Simulation summary

At the DFT (r2SCAN) level, AuNaSb (space group P6₃/mmc) shows a volume of 24.7 Å³/atom.
At the hybrid DFT (HSE06) level, TlNa₅S₄ (space group P2₁2₁2) shows a calculated band gap of 2.37 eV.
According to r2SCAN+D4, (C₄H₁₄N₂)(ClO₄)₂ (space group C2/m) has a net moment of 0.00 μB/atom.
According to DFT (PBE), Mo₂CrO₆ (space group P4₂/mnm) has a bulk modulus of 245 GPa.
Experiment gives Li2O2 (P63/mmc) an optical gap of 3.0 eV (powder, 295 K, UV/Vis diffuse reflectance). According to PBE0, Li2O2 (space group P-6m2) has a calculated band gap of 4.95 eV.
At the hybrid DFT (HSE06) level, Li4V5O8(AsO4)3 (space group Pm) shows an energy of formation of -2.14 eV/atom.
At the DFT (r2SCAN) level, TlRbSe₂ (space group I4/mcm) shows a density of 5.85 g/cm³, an energy above competing phases of -40 meV/atom and a cohesive energy of 2.78 eV/atom.
According to DFT (r2SCAN), FeWSi (space group Pnma) has a shear modulus of 132.5 GPa and a Young's modulus of 334 GPa.